1. SrZn2Cl4F2 (space group C2/m): HSE06 calculated band gap 5.57 eV
2. MgTi2Cr (space group P4/mmm), on the lattice of MgTi2Mo: HSE06 calculated band gap 0.00 eV
3. Ti2AgAl3 (space group Cmmm), biaxially strained by -1.5% in the (010) plane: HSE06 lowest ω_opt(Γ) (< 0 if imaginary) 118.1 cm-1
4. Hg4MgSe4Te (space group Imm2): PBEsol (remark: without LO-TO splitting) maximum zone-center phonon frequency (no LO-TO splitting) 275 cm-1
5. AgCu2VSe4 (space group P-42m): TM volume 22.8 Å³ per atom
6. MnP-type nickel monosilicide, biaxially strained by -1% in the (100) plane: MS-PBEl calculated band gap 0.00 eV [experiment: unstrained NiSi (Pnma): band gap = 0 eV (a metal, no gap)]
7. CaYPt2 (space group P4/mmm), uniaxial ε_[001] = +1.5%, ε_⊥ = 0: PET-OMat-S (machine-learned potential) (remark: without LO-TO splitting) maximum zone-center phonon frequency (no LO-TO splitting) 213 cm-1
8. ZnCdSn3O8 (space group Cm): PBEsol ΔE_f -1.54 eV atom⁻¹